{"compound": "MgZnO2", "space_group": "No. 156", "system": "+1.6% biaxial strain in the (0001) plane", "method": "DFT-PBE", "volume [Å³ per atom]": 12.4}
{"compound": "Li2Cr3TeO8", "space_group": "No. 166", "system": "+1.5% biaxial strain in the (10-10) plane", "method": "PET-OMat-S (machine-learned potential)", "volume [Å³ per atom]": 11.6}
{"compound": "GeF2", "space_group": "P42/mnm", "method": "rev-vdW-DF2", "volume [Å³ per atom]": 15.8, "expt.": "GeF2 (P212121): volume 16.73 Å³/atom (diffraction)"}
{"compound": "In2BSb2As", "space_group": "No. 44", "method": "PET-MAD-S 1.6 (machine-learned potential)", "volume [Å³ per atom]": 26.2}
{"compound": "Sr2ZrTiO6", "space_group": "Amm2", "method": "MACE-MPA-0+D3(BJ) (machine-learned potential)", "volume [Å³ per atom]": 13.5}
{"compound": "nickel(II) aluminate spinel", "system": "+0.75% uniaxial strain along [110]", "method": "DFT-PBEsol", "volume [Å³ per atom]": 9.4}
{"compound": "SnPb2SeTe2", "space_group": "No. 164", "system": "-1.2% uniaxial strain along [11-20]", "method": "DFT-r2SCAN", "volume [Å³ per atom]": 32.0}
{"compound": "cotunnite (lead dichloride)", "method": "PET-OMat-S (machine-learned potential)", "volume [Å³ per atom]": 28.2, "expt.": "volume 25.91 Å³/atom (diffraction)"}
{"compound": "cubic Li3Bi", "space_group": "Fm-3m", "system": "+2.4% biaxial strain in the (001) plane", "method": "DFT-PBE", "volume [Å³ per atom]": 19.9}
{"compound": "BaAl2HfO6", "space_group": "No. 123", "method": "DFT-PBEsol", "volume [Å³ per atom]": 10.4}
{"compound": "ZnCdPbO3", "space_group": "No. 99", "method": "rev-vdW-DF2", "volume [Å³ per atom]": 16.4}
{"compound": "HfSnGe2O8", "space_group": "No. 119", "method": "MACE-MPA-0 (machine-learned potential)", "volume [Å³ per atom]": 11.9}
{"compound": "MgZn4O5", "space_group": "Imm2", "system": "+1.2% uniaxial strain along [010]", "method": "rigid-ion Morse (force field)", "volume [Å³ per atom]": 11.8}
{"compound": "HfZr2TiSe8", "space_group": "I-42m", "method": "SevenNet-0+D3(BJ) (machine-learned potential)", "volume [Å³ per atom]": 22.7}
{"compound": "FeB-type HfSi", "space_group": "Pnma", "method": "rev-vdW-DF2", "volume [Å³ per atom]": 17.0, "expt.": "volume 16.97 Å³/atom (diffraction)"}
{"compound": "MoSSe", "space_group": "No. 164", "method": "GFN1-xTB (tight binding)", "remark": "doubtful: it relaxed to a cell whose proportions differ from the given one's by over 8%", "volume [Å³ per atom]": 19.1}
{"compound": "Mg3Zn2S5", "space_group": "No. 71", "system": "-3% uniaxial strain along [010]", "method": "PET-OMat-S (machine-learned potential)", "volume [Å³ per atom]": 17.2}
{"compound": "lutetium orthoniobate", "space_group": "No. 115", "system": "at 2.5 GPa", "method": "PET-OMat-S (machine-learned potential)", "volume [Å³ per atom]": 11.3}
{"compound": "W2MoCrC4", "space_group": "No. 25", "system": "-1% biaxial strain in the (001) plane", "method": "DFT-PBEsol", "volume [Å³ per atom]": 9.7}
{"compound": "Ir2AgCuAl12", "space_group": "P3m1", "system": "at 5 GPa", "method": "PET-MAD-S 1.6 (machine-learned potential)", "volume [Å³ per atom]": 15.2}
{"compound": "ZrVN2", "space_group": "No. 166", "system": "at 8 GPa", "method": "DFT-PBEsol", "volume [Å³ per atom]": 9.9}
{"compound": "CdCO", "space_group": "I212121", "system": "+1% biaxial strain in the (001) plane", "method": "DFT-PBE", "volume [Å³ per atom]": 18.0}
{"compound": "Li2Ti3NbO8", "space_group": "No. 166", "method": "MACE-MPA-0 (machine-learned potential)", "volume [Å³ per atom]": 11.1}
{"compound": "α-aluminum trifluoride", "space_group": "No. 167", "method": "PET-OMat-S+D3(BJ) (machine-learned potential)", "volume [Å³ per atom]": 11.0, "expt.": "volume 10.90 Å³/atom (diffraction)"}
{"compound": "V2Se3Te", "space_group": "Pmn21", "method": "PBE+D3(BJ)", "volume [Å³ per atom]": 20.4}
{"compound": "In2Ga3P5", "space_group": "No. 160", "system": "-1.5% biaxial strain in the (0001) plane", "method": "DFT-PBEsol", "volume [Å³ per atom]": 21.7}
{"compound": "TaNb2ReS8", "space_group": "No. 10", "method": "rev-vdW-DF2", "volume [Å³ per atom]": 18.9}
{"compound": "Hg5S4Se", "space_group": "No. 119", "method": "PET-OMat-S (machine-learned potential)", "volume [Å³ per atom]": 27.7}
{"compound": "KCuH2S2", "space_group": "P-4m2", "system": "at 8 GPa", "method": "PBE+D3(BJ)", "volume [Å³ per atom]": 13.9}
{"compound": "TiTaSi2", "space_group": "Pm", "method": "DFT-PBE", "volume [Å³ per atom]": 15.3}
{"compound": "NbZr3O8", "space_group": "No. 25", "method": "DFT-PBE", "volume [Å³ per atom]": 11.4}
{"compound": "YInGa2O6", "space_group": "No. 155", "method": "DFT-PBEsol", "volume [Å³ per atom]": 10.9}